First-principles data

LaAgOSe in P4/nmm, -1% uniaxial strain along [001] by MACE-MPA-0 (machine-learned potential) (remark: without LO-TO splitting) → top zone-centre optical mode 421 cm^-1
BaY₄Ca intermetallic in #123 by HSEsol → theoretical band gap E_g 0.00 eV
AgPd intermetallic in #141 by WC → volume 15.7 A^3/atom
SrPbCu4O4 in I-4m2 by HSE → volume 15.0 A^3/atom
Rb₂AuAs (rubidium gold arsenide) in #63, fixed Cs₂AuAs cell by RS-DDH → theoretical band gap E_g 1.55 eV
CaCu₂Se₂ (calcium copper selenide) in #164 by GGA-PBEsol → average electron effective mass 0.10 m0
La₂RuTe (lanthanum ruthenium telluride) in #166 by r²SCAN → lowest ω_opt(Γ) (< 0 if imaginary) -92.73 cm^-1
Sr2CdI6 in C2/m by GGA-PBEsol (remark: doubtful: it includes the strain energy of another functional's geometry) → ΔE_f -1.50 eV atom⁻¹
Ag2HgGeTeS3 in Cm by GGA-PBEsol → average DOS within approximately ±0.4 eV of the Fermi level 0.109 states/eV per atom, maximum phonon frequency at Γ (simulation cell) 359.5 cm^-1, E_mix (ref. Ag₂HgGeS₄ and Ag₂HgGeTe₄, both I4̄2m) 12.54 meV atom⁻¹
Mg4ZnS2Se3 in Imm2 by MACE-MPA-0 (machine-learned potential) → ΔE_f -1.19 eV atom⁻¹
thallium bismuth selenide in #160 by PET-OMat-S (machine-learned potential) (remark: without LO-TO splitting) → top zone-centre optical mode 149 cm^-1
BK₃P₂ in #15 by WC → volume 28.0 A^3/atom; vs observed: volume 29.20 Å³/atom (diffraction)